B19 WIr, +2.4% uniaxial strain along [001] by HSE06 (remark: doubtful) => mean carrier speed at the Fermi energy 6.214 10⁵ m/s
Zn2GeSiN4 (space group I-42m) by LDA (remark: doubtful: it includes the strain energy of another functional's geometry) => formation energy per atom -0.7 eV/atom
BaZrN2 (space group P4/nmm), +1.5% uniaxial strain along [001] by DSH => calculated minimum direct band gap 2.408 eV; vs experiment: unstrained BaZrN2 (P4/nmm): smallest direct gap 1.99 eV (298 K, diffuse reflectance)
TlYbBr3 (space group Pm-3m) by r2SCAN => conduction-band effective mass 0.46 m_e
TaRu2 (space group P6422), at 6 GPa by r2SCAN => near-Fermi-level density of states (DOS, window half-width ≈ 0.2 eV) 1.122 states/eV per atom
Ba2CdSe2F2 (space group P-4m2), +2.4% shear strain between [100] and [001] by PBEsol => mh* (harmonic average over directions) 0.765 m_e, median energy of optical transitions 5.440 eV, elastic strain energy 1.374 meV per atom, shear stress τ 0.755 GPa
NbPt3 (space group I4/mmm), -1.2% biaxial strain in the (001) plane by r2SCAN => atomic volume 16 Å³/atom; vs experiment: unstrained NbPt3 (P21/m): volume 15.35 Å³/atom (diffraction)
K2ScH5 (space group P4/mmm), on the lattice of K2AlH5 by LDA => elastic stiffness c33 132.5 GPa, elastic stiffness c44 18.45 GPa, isotropic Poisson ratio (VRH) 0.305, longitudinal sound velocity vl (polycrystalline) 5.665 km s⁻¹, S-wave velocity of the polycrystalline material 3.002 km s⁻¹, θD from the mean sound velocity 412.6 K
Hf6SnBi2 (space group P-62m), +1.5% uniaxial strain along [0001] by HSE06 => near-Fermi-level density of states (DOS, window half-width ≈ 0.2 eV) 0.284 states/eV per atom
SrCu2O2 (space group I41/amd), +1% biaxial strain in the (100) plane by HLE16 => mh* (harmonic average over directions) 1.422 m_e
Ti4AlC2O (space group P-6m2), on the lattice of Ti4GaC2O by OFR2 => near-Fermi-level density of states (DOS, window half-width ≈ 0.2 eV) 0.374 states/eV per atom
TiNb2 (space group Cmcm), -2% biaxial strain in the (100) plane by r2SCAN => lattice parameter along the a axis 3.423 Å, b-axis lattice constant 12.83 Å, c 4.744 Å, mass density 7.448 g/cc, nearest-neighbor distance averaged over all atoms 2.710 Å, distance from titanium to the closest atom in its first coordination shell 2.734 Å